At the HSEsol level, tetragonal Ge2 Hf3 (P4/mbm) shows a volume of 18 A^3/atom.
At the r²SCAN+D3 level, CaTi2O4-type magnesium chromite shows a bulk modulus K of 210 GPa. Experimentally, it has a bulk modulus of 185.4 GPa (with its pressure derivative fixed at 4, by x-ray diffraction under pressure).
According to DFT-HSE06, zinc-blende GaAs (F-43m) (on the r2SCAN structure) has a computed VBM–CBM gap of 1.3 eV. Measurements on it find a band gap of 1.43 eV (zincblende).
According to RPBE, nickelphosphide (trinickel phosphide) has a net spin moment of 0.0 μB/atom.
At the r²SCANh level, scheelite-type potassium periodate shows a computed minimum direct energy gap of 4.22 eV.
At the r²SCAN+rVV10 level, hexagonal Pb1 Rh1 (P6/mmm) shows a heat of formation of -0.1 eV per atom. Measurements on it find a formation enthalpy of -33 kJ/mol (high-temperature direct synthesis calorimetry).
According to DFT-HSE06, monoclinic K1 P3 Si2 (C2/c) (based on the r2SCAN crystal structure) has a computed VBM–CBM gap of 1.7 eV.
According to HSEsol, ferroelectric lithium tantalate has a heat of formation of -2.9 eV per atom. In the lab, it shows a formation enthalpy of -1419.2 kJ/mol, or -2.9418 eV/atom (hexagonal, 298 K).
At the RPBE level, β-lithium gallate shows an isotropic modulus of rigidity of 46.5 GPa, a tensile modulus (isotropic) of 117 GPa, an isotropic transverse contraction ratio of 0.252, an elastic tensor component C11 of 156 GPa, an elastic tensor component C12 of 57.2 GPa and an elastic tensor component C13 of 41.1 GPa.
According to optB86b-vdW, rhombohedral bismuth telluride has an isotropic modulus of rigidity of 18.3 GPa, a tensile modulus (isotropic) of 45.3 GPa, an isotropic transverse contraction ratio of 0.238, an elastic tensor component C11 of 65.8 GPa, an elastic tensor component C12 of 16.8 GPa and an elastic tensor component C13 of 19.1 GPa. As measured, it has a shear modulus of 18 GPa (polycrystal, 300 K, resonant ultrasound), a Young's modulus of 32.4 GPa (single crystal, bulk, nanoindentation), a C11 of 68.5 GPa (280 K, ultrasound), a C12 of 21.77 GPa (single crystal, 300 K) and a C13 of 27 GPa (280 K, ultrasound).
According to DFT-PBE, rhombohedral GaF3 (gallium fluoride) (R-3c) has a lattice constant a of 5.125 angstrom and a c-axis lattice parameter of 13.255 angstrom. Experiment gives it a = 5, c = 12.97 Å (VF3 type).
At the OFR2 level, titanium tin carbide MAX phase shows a bulk modulus K of 148 GPa. Experiment gives it a bulk modulus of 152 GPa (211 MAX phase, hexagonal, powder, 300 K, high-pressure synchrotron XRD in DAC).